Simulation summary

We ran DFT (PBE) on Ti3Nb2Al11 [P4mm] and found that its average DOS within approximately ±0.4 eV of the Fermi level is 0.405 states/eV per atom. We ran DFT (PBE) on Ni₂In₃ [#164] and found that its volume is 18.3 Å³/atom. Measurements on it find a volume of 17.65 Å³/atom (diffraction). When NbMoCN [P3m1] is calculated with PW91, the average DOS within approximately ±0.2 eV of the Fermi level is 0.312 states/eV per atom and the Fermi velocity averaged over the Fermi surface is 3.312 10⁵ m/s. When Nb₂Ru₃Co₃ [#115] (+0.5% uniaxial strain along [100]) is calculated with DFT (PBEsol), the volume is 13.0 Å³/atom. When KEuHfNbO₆ [#216] is calculated with DFT (PBEsol), the mass density is 7.016 g/cm^3, the mean NN distance is 2.165 Å, the a-axis length is 8.086 Å and the average Nb-site bond length (6 nearest neighbors) is 1.982 Å. When Pb₄SnSe₅ [#139] (-1.2% biaxial strain in the (001) plane) is calculated with DFT (PBEsol), the computed VBM–CBM gap is 0.00 eV. When FeCo₂Pt [#10] (+1.12% shear strain between [010] and [100]) is calculated with DFT (PBEsol), the mean NN distance is 2.551 Å, the smallest first-neighbour distance of cobalt is 2.551 Å and the longest Co bond length in the first coordination shell is 2.611 Å. When BaSrF₄ [#227] is calculated with PBEsol+D3(BJ) (remark: doubtful: it includes the strain energy of another functional's geometry), the energy relative to the R3̄m ordering is 0.348 meV/atom.